{"formula": "Cd₃S₄TeZn₂", "sg": "Imm2", "xc": "M06-HF", "calculated largest eigenvalue gap in the neighborhood of the Fermi level [eV]": 6.102, "calculated energy gap between occupied and unoccupied states [eV]": 6.102}
{"formula": "CsKO", "sg": "C2/m", "xc": "PBE0", "calculated largest eigenvalue gap in the neighborhood of the Fermi level [eV]": 2.390, "calculated energy gap between occupied and unoccupied states [eV]": 2.390}
{"formula": "NO₂TiY", "sg": "I2₁2₁2₁", "case": "neutral native oxygen interstitial (Oᵢ), 40-atom supercell", "xc": "PBEsol", "calculated largest eigenvalue gap in the neighborhood of the Fermi level [eV]": 1.211, "calculated energy gap between occupied and unoccupied states [eV]": 1.211}
{"formula": "CaH₆IrNa", "sg": "F-43m", "case": "neutral native hydrogen interstitial (Hᵢ), 72-atom supercell", "xc": "r2SCANh", "calculated largest eigenvalue gap in the neighborhood of the Fermi level [eV]": 4.188, "calculated energy gap between occupied and unoccupied states [eV]": 0.000}
{"formula": "B₆Sr", "sg": "Pm-3m", "case": "strontium-site calcium (Ca_Sr), substituted fraction x = 1/8", "xc": "HSE06", "calculated largest eigenvalue gap in the neighborhood of the Fermi level [eV]": 0.418, "calculated energy gap between occupied and unoccupied states [eV]": 0.418, "observed": "undoped B6Sr (cubic hexaboride (CaB6 type), Pm-3m): band gap 1.0 eV (20 K, ARPES)"}
{"formula": "HfS₃SeSn", "sg": "P-1", "case": "selenium-site bromine (Br_Se), substituted fraction x = 1/4", "xc": "HSE06+D3(BJ)", "calculated largest eigenvalue gap in the neighborhood of the Fermi level [eV]": 1.376, "calculated energy gap between occupied and unoccupied states [eV]": 0.000}
{"formula": "beta-MgMoO₄", "case": "molybdenum-site lead (Pb_Mo) (site 1 of 2), substituted fraction x = 1/4", "xc": "r2SCAN", "calculated largest eigenvalue gap in the neighborhood of the Fermi level [eV]": 1.517, "calculated energy gap between occupied and unoccupied states [eV]": 1.384, "observed": "MgMoO4 (C2/m): optical gap 4.97 eV (the energy at which the edge's Urbach tails converge, from 100 to 500 K, by optical absorption, on a single crystal)"}
{"formula": "Al₃GaIn₃P₇", "sg": "Cm", "xc": "HSE06", "calculated largest eigenvalue gap in the neighborhood of the Fermi level [eV]": 1.842, "calculated energy gap between occupied and unoccupied states [eV]": 1.842}
{"formula": "O₅SiSr₃", "sg": "P4/ncc", "xc": "DD-RSH-CAM", "calculated largest eigenvalue gap in the neighborhood of the Fermi level [eV]": 7.377, "calculated energy gap between occupied and unoccupied states [eV]": 7.377}
{"formula": "HfPt₂Se₈Sn", "sg": "P2/m", "case": "hafnium-site vanadium, substituted fraction x = 1/4", "xc": "DD-r2SCANH", "calculated largest eigenvalue gap in the neighborhood of the Fermi level [eV]": 0.431, "highest spin moment of any atom [μ_B]": 1.923}
{"formula": "Li₂N₂Ti", "sg": "P-3m1", "case": "neutral titanium vacancy (V_Ti), 45-atom supercell", "xc": "HSE06", "calculated largest eigenvalue gap in the neighborhood of the Fermi level [eV]": 1.046, "calculated energy gap between occupied and unoccupied states [eV]": 0.000, "net μ_spin per cell [μ_B]": 4, "highest spin moment of any atom [μ_B]": 0.431}
{"formula": "Br₆SeTl₂", "sg": "I4/m", "case": "neutral selenium vacancy (V_Se), 36-atom supercell", "xc": "r2SCAN", "calculated largest eigenvalue gap in the neighborhood of the Fermi level [eV]": 1.239, "calculated energy gap between occupied and unoccupied states [eV]": 1.239}